First-principles data

crystal; symmetry; system; functional; remark; result; lab value
Cr4InTe8; F-43m; spins tetrahedral; WC; -; magnetic moment 0.00 μB per atom; -
CF2OS; P21/c; -0.75% biaxial strain in the (010) plane; rVV10; doubtful; hole effective mass m_h* harmonically averaged over directions 2.966 m_e; -
orthorhombic IrNiSr; Imma, no. 74; -; PET-OMat-S (machine-learned potential); without LO-TO splitting; maximum zone-center phonon frequency (no LO-TO splitting) 186 cm⁻¹; -
monoclinic GaIn₃N₂Sb₂; Pm, no. 6; -1.2% uniaxial strain along [001]; r2SCAN; -; "longest Ga–neighbour distance in the first coordination sphere 1.960 Å; avg. transverse strain ε_T 0.207 %"; -
Ag2ZrCl6; R-3; -; GW (G0W0@r2SCAN); -; computed E_gap 4.57 eV; -
orthorhombic Ag₂BaO₃SeSi; Cmm2, no. 35; -; HSE06; -; conduction-band effective mass 0.35 m_e; -
tetragonal HgO₆Ta₂; P4₂/mnm, no. 136; -3% biaxial strain in the (001) plane; PBEsol; -; volume 12.4 Å³ per atom; -
CaZn7O12; Im-3; +3% biaxial strain in the (001) plane; SevenNet-0 (machine-learned potential); -; "strain energy 4.529 meV atom⁻¹; half-trace of the in-plane stress tensor (compression negative) 2.292 GPa"; -
monoclinic Al₃Se₂Te₂; C2/m, no. 12; -; WC; -; electronic DOS in a window of about ±0.2 eV centered on the Fermi energy 0.214 states/eV per atom; -
Rb3MnCl5; I4/mcm; -; PBEsol; -; volume 30.1 Å³ per atom; -
orthorhombic CN; Pnnm, no. 58; -; RPA@r2SCAN; -; heat of formation 0.45 eV/atom; -
rhombohedral Al₂CLuNO; R3̄m, no. 166; -; MACE-MPA-0+D3(BJ) (machine-learned potential); -; "second-order elastic constant C44 121.7 GPa; VRH Poisson's ratio 0.237; longitudinal sound velocity v_l (polycrystalline) 7.372 km s⁻¹; transverse elastic wave velocity in the polycrystal 4.330 km s⁻¹; elastic Debye temperature θ_D 630.5 K"; -
trigonal Pb₅S₃SnTe₃; P3m1, no. 156; +1.2% uniaxial strain along [0001]; GLLB-SC; -; hole effective mass m_h* harmonically averaged over directions 0.210 m_e; -
cubic Co₇In; Fm3̄m, no. 225; at 7.5 GPa; r2SCAN; -; magnetic moment 1.45 μB per atom; -
monoclinic NiO₄V; P2/c, no. 13; at 1.5 GPa; WC; -; magnetic moment 0.17 μB per atom; -
cubic Cu₇O₁₂Sc; Im3̄, no. 204; on the lattice of YCu7O12; PBEsol+DMFT; -; computed E_gap 0.00 eV; -
hexagonal FeIr₃; P6₃/mmc, no. 194; on the lattice of WIr3; PBEsol+SOC; -; "electronic DOS in a window of about ±0.2 eV centered on the Fermi energy 1.237 states/eV per atom; highest spin moment of any atom 2.635 μB; maximum absolute site-resolved orbital moment m_orb 0.132 μB"; -
trigonal Pb₃S₂Te; P3̄m1, no. 164; P3m1 order with 17% unlike pairs; HSE06; -; relative energy taking the P3̄m1 atomic ordering with 33% unlike-species pairs as zero 0.663 meV atom⁻¹; -
scheelite-type F₄SrZn; -; +0.5% biaxial strain in the (100) plane; HSE06; -; computed E_gap 7.56 eV; -
orthorhombic C₃S₂; Cmce, no. 64; -; HSE06+D3(BJ); -; computed E_g^dir 2.605 eV; -
tetragonal FeGe₂Mn; P4/mmm, no. 123; -2.25% biaxial strain in the (100) plane; N12; doubtful: the cell isn't fully relaxed; magnetic moment 0.14 μB per atom; -
rhombohedral AlLaO₃; R3̄c, no. 167; +3.6% shear strain between [1-100] and [11-20]; r2SCAN; -; computed E_gap 4.13 eV; unstrained AlLaO3 (R-3c): band gap 5.6 eV (single crystal, optical measurement)
orthorhombic Mn₃NiPd₂; Imma, no. 74; -; PBEsol+DMFT; -; "largest persistent d-electron local moment in the paramagnet 3.908 μB; maximum instantaneous local moment of a d shell 3.995 μB"; -
MgLu3Rh3Cu2; Amm2; -0.8% biaxial strain in the (001) plane; r2SCAN; -; "lattice parameter a 3.892 Å; cell length b 11.73 Å; lattice parameter c 7.006 Å; density 10.22 g/cm3; average nearest-neighbor distance 2.651 Å; shortest Rh–X distance (X in the first shell) 2.552 Å"; -
Au8Ag; I4/mmm; -; SevenNet-l3i5 (machine-learned potential); -; heat of formation -0.01 eV/atom; -
tetragonal CuP₂U; P4/nmm, no. 129; -; HSE06; -; "electronic DOS in a window of about ±0.2 eV centered on the Fermi energy 0.257 states/eV per atom; spin polarization near the Fermi level 29.91 %; highest spin moment of any atom 1.869 μB"; -
Pt5Li; P4/mmm; -; PBEsol; -; "second-order elastic constant C33 119.7 GPa; second-order elastic constant C44 79.36 GPa; VRH Poisson's ratio 0.302; longitudinal sound velocity v_l (polycrystalline) 3.467 km s⁻¹; transverse elastic wave velocity in the polycrystal 1.846 km s⁻¹; elastic Debye temperature θ_D 252.0 K"; -
monoclinic HgSe₂TeZn₂; Cm, no. 8; -; optB88-vdW; doubtful: it includes the strain energy of another functional's geometry; heat of formation -0.46 eV/atom; -
hexagonal CrFe₃; P6₃/mmc, no. 194; -; PBEsol; -; heat of formation -0.01 eV/atom; -
Ta2SnO6; C2/c; -; RS-DDH; -; computed E_gap 3.43 eV; -
tetragonal Cd₇MgTe₈; I4̄2m, no. 121; -; r2SCAN; -; "lattice parameter a 6.546 Å; lattice parameter c 26.17 Å; density 5.424 g/cm3; average nearest-neighbor distance 2.825 Å"; -
tetragonal AgGa₂NaS₄; I4̄2m, no. 121; -; HSE12s; -; computed E_g^dir 2.521 eV; -